PBEsol+DMFT run on SrRu2O6 [P-31m] finished: largest local d moment surviving at long times in the paramagnet = 0.824 μ_B, largest instantaneous d-shell moment m_inst = 1.868 μ_B, mass enhancement m*/m = 1.968
rVV10 run on C26H26Cl2N2S3 [P-1, no. 2] finished: electron band mass = 1.91 m₀
LAK run on NaHg [Pmma, no. 51], at 4 GPa, started as Cmcm finished: DOS near EF (about ±0.4 eV) = 0.364 states/eV per atom
HSE06+D3 run on COS [R3m, no. 160], at 6 GPa finished: calculated Eg = 5.29 eV
r2SCAN run on PdNi2B [Cmcm, no. 63], +1% biaxial strain in the (001) plane, other dimensions held finished: average nearest-neighbour interatomic distance = 2.105 Å, shortest Pd–neighbor distance in the first coordination shell = 2.287 Å, longest Pd bond length in the first coordination shell = 2.682 Å
vdW-DF-cx run on B2 IrAl [Pm-3m, no. 221], at 8 GPa finished: DOS near EF (about ±0.2 eV) = 0.290 states/eV per atom, average vF = 4.331 10⁵ m/s
SevenNet-0 (machine-learned potential) run on BaMgAu [P-62m, no. 189] (remark: doubtful: it relaxed to a cell whose proportions differ from the given one's by over 8%) finished: atomic volume = 30.1 Å³ per atom
BEEF-vdW run on Ag3In2 [Fddd] (remark: doubtful: the k-mesh, or the interpolation on it, may be too coarse) finished: DOS near EF (about ±0.2 eV) = 0.300 states/eV per atom
r2SCAN run on Ag2GeS3 [Cmc21, no. 36], +0.8% biaxial strain in the (100) plane finished: atomic volume = 22.4 Å³ per atom; vs expt.: unstrained Ag2GeS3 (Cmc21): volume 22.06 Å³/atom (diffraction)
HSE06 run on CsIF6 [R-3m, no. 166] finished: heat of formation = -1.94 eV per atom
MGGAC run on IrPt4Ag3 [P3m1] finished: DOS near EF (about ±0.2 eV) = 0.874 states/eV per atom, DOS spin polarization near EF = -3.62 %
PET-OMAD-S (machine-learned potential) run on InGa3As3Sb [P3m1, no. 156] finished: frequency of the lowest Γ-point optical mode (negative values denote imaginary frequencies) = 36.26 cm⁻¹
r2SCAN run on Rb2LaSbTe3S [Pm, no. 6] (remark: doubtful) finished: orientationally averaged effective hole mass (harmonic average) = 0.743 m₀
r2SCAN run on W2Pt3 [P3m1], at 12 GPa finished: DOS near EF (about ±0.2 eV) = 0.736 states/eV per atom
r2SCAN run on In2Ga4AlSb7 [R3m, no. 160], +4.5% biaxial strain in the (11-20) plane finished: energy relative to the unstrained structure = 37.91 meV/atom, average in-plane normal stress (+ tensile, − compressive) = 4.131 GPa
vdW-DF-cx run on In2ZrCl6 [P-31m, no. 162], at 3 GPa finished: atomic volume = 26.4 Å³ per atom